DFT results

CaAgP [P6̄2m], [0001] axis strained uniaxially by +0.5% by DFT (PBE) => cell volume per atom 20 Å^3/atom; vs expt.: unstrained CaAgP (P-62m): volume = 19.93 Å³/atom (diffraction)
ordered In₀.₈Ga₀.₂Sb [Cm], -2.4% equibiaxial strain in (001) by DFT (PBE) => cell volume per atom 34 Å^3/atom
Ti2GeSi [P4/mmm], at 8 GPa by DFT (PBE) => cell volume per atom 14 Å^3/atom
Co2Cu [P4/mmm] by TPSS => cell volume per atom 13 Å^3/atom
Sc3Si2N3O4 [I-4m2], at 10 GPa by MACE-MPA-0 (machine-learned potential) => cell volume per atom 9 Å^3/atom
Zr₂Fe₃Ge [P6₃/mmc], -1.2% equibiaxial strain in (0001) by CHGNet 0.3.0 (machine-learned potential) => cell volume per atom 15 Å^3/atom
Ti₂TaMo₃ [Cmmm] by PET-OMAD-S (machine-learned potential) => cell volume per atom 16 Å^3/atom
rocksalt gallium nitride [Fm3̄m] by SevenNet-0 (machine-learned potential) => cell volume per atom 10 Å^3/atom; vs expt.: GaN (P63mc): volume = 11.52 Å³/atom (diffraction)
PtMn₃ [Pm3̄m] by PET-OMat-S (machine-learned potential) (remark: not the ground state) => cell volume per atom 13 Å^3/atom; vs expt.: volume = 14.08 Å³/atom (diffraction)
NbBGe₂ [R3m] by PET-OMat-S (machine-learned potential) => cell volume per atom 16 Å^3/atom
ordered Hf₀.₆Zr₀.₄O₂ [I4/mmm] by MACE-MPA-0 (machine-learned potential) => cell volume per atom 11 Å^3/atom
ordered RuGe₀.₂₅Si₀.₇₅ [R3], -1.5% equibiaxial strain in (0001) by DFT (r2SCAN) => cell volume per atom 13 Å^3/atom
TiWNb₃Ru₅ [Pm] by DFT (r2SCAN) => cell volume per atom 15 Å^3/atom
Nb2VN3 [P-6m2] by DFT-LDA => cell volume per atom 10 Å^3/atom
BaAg₂S₂ [P3̄m1] by PET-OMAD-S+D3(BJ) (machine-learned potential) => cell volume per atom 22 Å^3/atom; vs expt.: volume = 23.97 Å³/atom (diffraction)
alpha-AuSe [C2/m], started as C2/m (form 2) by PBE+D4 => cell volume per atom 23 Å^3/atom; vs expt.: volume = 23.11 Å³/atom (diffraction)
TaWS2Se2 [P3m1], -0.75% biaxial strain in the (0001) plane by rVV10 => cell volume per atom 20 Å^3/atom
ordered In₀.₅Ga₀.₅N [P3m1] by PW91 => cell volume per atom 14 Å^3/atom
La₃Mn₃Al₂C₂ [P4̄m2], under an applied pressure of 4 GPa by DFT (PBEsol) => cell volume per atom 18 Å^3/atom
YPb₃ [Pm3̄m] by PET-OMat-S (machine-learned potential) => cell volume per atom 29 Å^3/atom; vs expt.: volume = 28.05 Å³/atom (diffraction)
Ni₆BSi₂ [P6̄2m] by DFT (r2SCAN) => cell volume per atom 10 Å^3/atom; vs expt.: volume = 10.38 Å³/atom (diffraction)
AsF₅ (arsenic pentafluoride) [I4/m], under an applied pressure of 1.5 GPa by PBE+D3(BJ) => cell volume per atom 12 Å^3/atom; vs expt.: AsF5 (P63/mmc) at ambient pressure: volume = 15.42 Å³/atom (diffraction)
ordered CuCl₀.₅Br₀.₅ [R3̄m] by DFT (PBEsol) => cell volume per atom 17 Å^3/atom
Mg₂HfSiO₆ [Cc] by MACE-MPA-0 (machine-learned potential) => cell volume per atom 12 Å^3/atom